First-principles data

r2SCAN predicts that monoclinic SrZnAl₂O₅ (space group C2, monoclinic) (remark: without LO-TO splitting) has a top optical phonon of 891 cm-1. PBEsol gives tetragonal Zr₂VZn (space group P4/mmm, tetragonal) (at the lattice parameters of Ti₂VZn) a phonon-limited resistivity at 300 K of 41 μΩ cm. PBEsol gives Ir3RhP4S4 (space group R3) a mean electron mass of 0.58 m_e. PET-OMat-S (machine-learned potential) predicts that trigonal InAl₂N₃ (space group P-3m1, trigonal) (under uniaxial strain of +2% in the [1-100] direction) has a mean lattice thermal conductivity at 300 K of 7.846 W/(m K), a lattice thermal conductivity across the c axis at 300 K of 8.379 W/(m K), a lattice thermal conductivity along the c axis at 300 K of 6.781 W/(m K) and a mean lattice thermal conductivity at 300 K with a single isotope of each element of 7.850 W/(m K). HSE06 gives MgGaP (space group P4/nmm) (remark: without LO-TO splitting) a top optical phonon of 361 cm-1. PBEsol gives Li2O (space group P42/mnm) (+1.5% uniaxial strain along [100]) a lowest optical phonon at the zone centre (negative if imaginary) of 150.0 cm⁻¹, a mean lattice thermal conductivity at 300 K of 18.35 W/(m K), a lattice thermal conductivity across the c axis at 300 K of 14.85 W/(m K), a lattice thermal conductivity along the c axis at 300 K of 25.37 W/(m K) and a mean lattice thermal conductivity at 300 K with a single isotope of each element of 18.92 W/(m K). r2SCAN predicts that trigonal Al₃PSb₂ (space group P3m1, trigonal) (under uniaxial strain of +0.8% in the [0001] direction) has a mean transverse strain of -0.168 %. PBEsol predicts that tetragonal Zr₄MoAl₃ (space group I4/mmm, tetragonal) (remark: doubtful: it relaxed to a cell whose proportions differ from the given one's by over 8%; without LO-TO splitting) has a top optical phonon of 334 cm-1. In the lab, unstrained ZnTe (P63mc) shows a volume of 27.59 Å³/atom (diffraction). LDA predicts that wurtzite zinc telluride (under uniaxial strain of +1.5% in the [11-20] direction) has a volume of 27 Å³/atom. DD-RSH-CAM gives tetragonal Rb₆Au₄BrCl (space group I4/mmm, tetragonal) a calculated smallest direct gap of 2.019 eV. PET-OMat-S (machine-learned potential) gives monoclinic AlInS₂Se (space group Cc, monoclinic) a volume of 29 Å³/atom. r2SCAN gives Al4Ga2N3P3 (space group Cm) (remark: doubtful: it includes the strain energy of another functional's geometry) an energy of formation of -0.6 eV/atom. PET-OMat-S (machine-learned potential) gives orthorhombic RuTeSe (space group Pmn2₁, orthorhombic) an energy of formation of -0.3 eV/atom. HSE06 predicts that Ag2HgSnSe3S (space group Cm) has an energy of formation of -0.3 eV/atom. r2SCAN gives monoclinic Au₂AgNiIn₂ (space group C2, monoclinic) (remark: without LO-TO splitting) a top optical phonon of 218 cm-1. PBEsol gives orthorhombic Zn₂AlNO₂ (space group Cmc2₁, orthorhombic) a calculated band gap of 1.8 eV. PBEsol predicts that trigonal Sc₂O (space group P-3m1, trigonal) has a resistivity times mean free path, ρλ (in the basal plane) of 12.36 10⁻¹⁶ Ω m² and a resistivity times mean free path, ρλ (along c) of 14.16 10⁻¹⁶ Ω m². r2SCAN predicts that tetragonal YZrN₂ (space group P4/mmm, tetragonal) has a lattice constant a of 3.343 Å, a lattice constant c of 4.720 Å, a density of 6.552 g/cm³ and a mean distance to the nearest neighbour of 2.360 Å. r2SCAN gives orthorhombic Ti₄ZnPt (space group Cmmm, orthorhombic) a density of 7.851 g/cm³, a mean distance to the nearest neighbour of 2.731 Å, a mean distance from Pt to its 8 nearest neighbours of 2.732 Å and a mean distance from Zn to its 8 nearest neighbours of 2.732 Å. PET-OMAD-S (machine-learned potential) predicts that tetragonal CaIrSn (space group P4/nmm, tetragonal) (under 1.5 GPa) (remark: without LO-TO splitting) has a top optical phonon of 215 cm-1. HSE06 gives tetragonal BaVNiP₂ (space group I-4m2, tetragonal) a calculated band gap of 0.0 eV. LDA gives tetragonal PbSr₃S₄ (space group P4/mmm, tetragonal) an elastic Debye temperature of 300.5 K. AM05 predicts that cubic ZnPtAs (space group F-43m, cubic) has a calculated band gap of 0.0 eV. PBEsol gives cubic strontium hexafluorotitanate (space group Fm-3m, cubic) (remark: doubtful) a mean electron mass of 4.94 m_e. PBEsol gives orthorhombic Ca₂PdSi (space group Amm2, orthorhombic) a Poisson's ratio (Hill average) of 0.334, a longitudinal speed of sound in a polycrystal of 4.418 km/s, a transverse speed of sound in a polycrystal of 2.203 km/s and an elastic Debye temperature of 254.9 K. PBEsol predicts that tetragonal MgAg₂GeS₄ (space group I-4, tetragonal) (remark: without LO-TO splitting) has a top optical phonon of 367 cm-1. HSE06 gives orthorhombic Cs₄AgI₃ (space group Cmmm, orthorhombic) (under 8 GPa) a calculated band gap of 1.4 eV. PET-OMAD-S (machine-learned potential) predicts that monoclinic In₂AlNAs₂ (space group Cm, monoclinic) has a shear modulus (Hill average) of 35.05 GPa, a Young's modulus (Hill average) of 91.24 GPa, a Poisson's ratio (Hill average) of 0.301, a Vickers hardness (empirical estimate) of 5.293 GPa, a longitudinal speed of sound in a polycrystal of 4.756 km/s and a transverse speed of sound in a polycrystal of 2.536 km/s. MACE-MPA-0 (machine-learned potential) predicts that cubic V₈N (space group Fm-3m, cubic) has a lowest optical phonon at the zone centre (negative if imaginary) of -65.14 cm⁻¹. LDA (VWN) gives cubic HfRuRhGa (space group F-43m, cubic) (+3% (001) biaxial strain) a density of states within about 0.2 eV of the Fermi level of 0.147 states/eV per atom. PET-MAD-S 1.6 (machine-learned potential) gives triclinic CaCl₄ (space group P-1, triclinic) a volume of 26 Å³/atom. PBEsol gives rhombohedral AuAgF₆ (space group R-3, rhombohedral) a volume of 17 Å³/atom.